DFT results

Crystal	Symmetry	System	Theory	Remark	Result	lab value
Co2AlSi	Fm-3m	-	PET-OMat-S (machine-learned potential)	-	E_form -0.56 eV atom⁻¹	-
NiSi	-	(001) film, about 8 Å thick	MGGAC	-	density of states within about 0.2 eV of the Fermi energy 0.424 states/eV per atom	-
Zr5AgIn4	P4/mmm	-	r²SCAN	-	density of states within about 0.4 eV of the Fermi energy 0.626 states/eV per atom	-
Ga2Te5	I4/m	V substituting for Ga, 1 in 8	HSE06	-	calculated widest gap in the density of states around EF 1.386 eV; calculated energy gap between occupied and unoccupied states 1.386 eV; total magnetization of the cell 2 Bohr magnetons; maximum local spin moment 2.139 Bohr magnetons	Ga2Te5 (I4/m): smallest direct gap 1.36 eV (film, optical absorption corrected for scattering)
ZrW2	P63/mmc	-	PBEsol	-	elastic modulus C33 347.5 GPa; elastic modulus C44 68.97 GPa; Poisson's ratio νH in the Hill approximation 0.333; vL (polycrystal) 4.921 km s⁻¹; isotropic aggregate VS 2.464 km s⁻¹; ΘD (elastic) 313.0 K	-
Mg3Y4Ir	P4/mmm	V_Y^{×} (14-fold site), 32-atom cell, from the pure elements	PET-MAD-S 1.6 (machine-learned potential)	-	E_form 1.64 eV	-
CsRbY2Se4	P-6m2	Rb_Cs^{×}, 32-atom cell, from the pure elements	PBEsol	-	E_form 0.07 eV	-
HfPtS2Se2	P-3m1	I substituting for Se, 1 in 8	MS0	doubtful: it includes the strain energy of another functional's geometry	substitution energy E_sub 1.21 eV	-
HfSe2 (hafnium diselenide)	R-3m	two-dimensional (2D) nanosheet, 4 layers	rVV10	-	electron affinity χ 5.23 eV	-
MnNi3Ga	C2/c	(110) surface plane, 7.8 Å film	PBEsol	-	magnetic moment per atom 0.78 μ_B/atom	-
NiIn5	I4/mcm	V_In^{×} (10-fold site), 24-atom cell, In-rich	PET-OMat-S (machine-learned potential)	-	E_form 0.13 eV	-
CaCO3-IIIb	P-1	(100) surface, 8.7 Å film	HISS	-	calculated smallest direct gap 6.830 eV	-
MgRhZn	I4mm	Ga substituting for Zn, 1 in 9	SOGGA	-	density of states within about 0.4 eV of the Fermi energy 0.293 states/eV per atom	-
Cu4BeZnGe2Se6Te2	Pm	-	r²SCAN	-	E_form -0.36 eV atom⁻¹	-
SnGe3	I-42d	(110) surface plane, 10.4 Å film, hydrogen-capped	LDA	-	IP 4.50 eV	-
Mn4CrO8	C2/m	Cr_Mn^{×} (site 1 of 3), 26-atom cell, from the pure elements	r2SCAN+rVV10	not the ground state	E_form -0.70 eV	-
NaAuSe2	P21/c	(010) surface, 4.2 Å film	PBEsol	-	calculated band gap 1.14 eV	-
WMoSSe3	Pmc21	two-dimensional (2D) nanosheet, 2 layers	rVV10	doubtful	electron affinity χ 4.45 eV	-
NbVN2	Imm2	(100) surface, 5.7 Å film	PBEsol	-	density of states within about 0.2 eV of the Fermi energy 0.496 states/eV per atom; spin polarization P close to the Fermi level 14.41 %	-
1T-SnSSe	-	two-dimensional (2D) nanosheet, 3 layers	r2SCAN+D3(BJ)	-	average nearest-neighbor distance 2.627 angstrom; thickness d from the bottommost to the topmost atom 15.25 angstrom; average interlayer spacing 6.105 angstrom	-
Cu2HfS2Se	C2/m	(001) surface plane, 13.3 Å film	r²SCAN	-	IP 4.60 eV	-
Pt2Au	I4/mmm	(100) surface plane, 5.6 Å film	v2-sregTM	-	calculated band gap 0.00 eV	-
SrFe2O6	P-31m	-	r²SCAN	-	elastic modulus C33 140.2 GPa; elastic modulus C44 45.16 GPa; maximum local spin moment 2.470 Bohr magnetons; Poisson's ratio νH in the Hill approximation 0.311; vL (polycrystal) 6.436 km s⁻¹; isotropic aggregate VS 3.373 km s⁻¹	-
GaSF	R3m	-	HSE06+D3(BJ)	-	calculated band gap 4.61 eV	-
Sc2Pd2Ga	Immm	(100) surface plane, 6.4 Å film	PBEsol	-	WF 4.12 eV	-
V2Mn3Ru3	R3m	-	r²SCAN	doubtful	a-axis length 4.242 angstrom; c 20.76 angstrom	-
Zr3Mn2Au	P4/mmm	neutral Mn-on-Zr antisite (13-fold site), 24-atom cell	AM05	-	density of states within about 0.4 eV of the Fermi energy 1.153 states/eV per atom; spin polarization P close to the Fermi level -24.26 %; total magnetization of the cell 16.13 Bohr magnetons; maximum local spin moment 3.611 Bohr magnetons	-
Ba2TiRuO6	P4/mmm	-	HSE12s	-	density of states within about 0.4 eV of the Fermi energy 0.315 states/eV per atom	-
Mg2SnSiP4	I-4	Pb_Sn, 1 in 8	r²SCAN	-	calculated widest gap in the density of states around EF 1.656 eV; calculated energy gap between occupied and unoccupied states 1.656 eV	-
MgZrPdCu	F-43m	(110) surface plane, 13.6 Å film	r²SCAN	-	surface formation energy 1.47 J/m²	-
TiIr3	P63/mmc	Mo substituting for Ti, 1 in 6	r2SCAN+SOC	-	substitution energy E_sub 0.94 eV	-
Sc5Pd4Al	P4/mmm	(110) surface plane, 7.0 Å film	HSE06	doubtful: it includes the strain energy of another functional's geometry	surface formation energy 1.30 J/m²	-